{"compound": "Cs2PbF6", "space_group": "Fm-3m", "system": "on the lattice of Cs2GeF6", "method": "GGA-PBE", "lowest zone-center optical phonon frequency (negative if imaginary) [cm-1]": 49.21, "relative permittivity εr (electronic contribution, averaged over directions)": 2.269, "mean long-wavelength refractive index": 1.506, "linear birefringence (e-ray index minus o-ray index)": 0.000}
{"compound": "NaLiH2", "space_group": "P4/mmm", "method": "PET-OMAD-S+D3(BJ) (machine-learned potential)", "average volume per atom [Å³ per atom]": 10.2}
{"compound": "hexagonal intermetallic HfZr", "space_group": "P-6m2", "method": "GGA-PBEsol", "average volume per atom [Å³ per atom]": 22.1}
{"compound": "hexagonal lithium zirconium molybdenum oxide (Li2ZrMoO4)", "space_group": "P-6m2", "system": "(0001) biaxial strain, ε∥ = +3%, ε⊥ = 0", "method": "rVV10", "calculated E_gap [eV]": 0.00}
{"compound": "hexagonal intermetallic ZrCuPb", "space_group": "P63/mmc", "system": "(0001) biaxial strain, ε∥ = +2.4%, ε⊥ = 0", "method": "rev-vdW-DF2", "average DOS within approximately ±0.2 eV of the Fermi level [states/eV per atom]": 0.426}
{"compound": "3R-CuO2Y", "method": "GGA-PBEsol", "calculated E_gap [eV]": 2.62, "experiment": "CuO2Y (phase not stated): optical gap = 3.5 eV"}
{"compound": "rhombohedral barium metatitanate", "space_group": "R3m", "system": "biaxially strained by -1.5% in the (0001) plane", "method": "GGA-PBE", "remark": "doubtful: the result may have an error that comes from the set-up or the analysis", "harmonic mean of the directional hole effective masses [m_e]": 1.209}
{"compound": "cubic elemental tantalum", "space_group": "Im-3m", "method": "PW91", "elastic constant C44 [GPa]": 69.22, "VRH Poisson's ratio": 0.358, "vL (polycrystal) [km/s]": 4.124, "vt (polycrystal) [km/s]": 1.937, "θD from the mean sound velocity [K]": 246.2, "experiment": "C44 = 82.47 GPa (single crystal, 298 K, ultrasonic pulse superposition), Poisson's ratio = 0.35 (body-centered cubic), longitudinal speed of sound = 4162 m/s (isotropic, derived from tabulated elastic moduli), transverse speed of sound = 2036 m/s (293 K), Debye temperature = 240 K (compiled low-temperature limit)"}